First-principles data

DFT (r2SCAN) run on ordered LaTa₀.₅Nb₀.₅O₄ (C2, No. 5), under biaxial strain of -2.25% in the (100) plane finished: mean atomic volume = 14 Å³/atom
DFT (PBEsol) run on CaNi₂AlAs (I-4m2, No. 119) finished: mean atomic volume = 16 Å³/atom
PET-OMat-S (machine-learned potential) run on Mg4RuAg3 (P4/mmm) finished: mean atomic volume = 18 Å³/atom
EAM (force field) run on hcp ruthenium metal, +0.75% [11-20] uniaxial strain finished: mean atomic volume = 14 Å³/atom [experimental value: unstrained Ru (P63/mmc): volume 13.57 Å³/atom (diffraction)]
PET-OMat-S+D3(BJ) (machine-learned potential) run on C₃IN (P2₁/m, No. 11) finished: mean atomic volume = 21 Å³/atom
BEEF-vdW run on fluorite-type platinum dialuminide finished: mean atomic volume = 18 Å³/atom [experimental value: volume 17.20 Å³/atom (diffraction)]
DFT (PBEsol) run on TaNi3AlGa (P4mm) finished: mean atomic volume = 12 Å³/atom
PET-MAD-S 1.6 (machine-learned potential) run on TlInSe (C2/m, No. 12) finished: mean atomic volume = 30 Å³/atom
DFT (r2SCAN) run on ordered Fe₅Sn₀.₅Ge₀.₅ (C2/m, No. 12) finished: mean atomic volume = 13 Å³/atom
DFT (r2SCAN) run on Sc₆Se₅ (C2/m, No. 12) finished: mean atomic volume = 21 Å³/atom
AM05 run on Zr₄BN₃ (Pm-3m, No. 221) finished: mean atomic volume = 12 Å³/atom
N12 run on CoSnH₆ (R-3, No. 148) finished: mean atomic volume = 8 Å³/atom
DFT (PBEsol) run on Li₂HPS₄ (P1, No. 1) finished: mean atomic volume = 18 Å³/atom
DFT (LDA) run on PtAgCuAl (Pmmm) finished: mean atomic volume = 14 Å³/atom
r2SCAN+D3(BJ)-ATM run on CsRbNaAs (P6₃mc, No. 186), at 2 gigapascals finished: mean atomic volume = 33 Å³/atom
PET-OMAD-S (machine-learned potential) run on Al₇As₃Bi₄ (R3m, No. 160) finished: mean atomic volume = 28 Å³/atom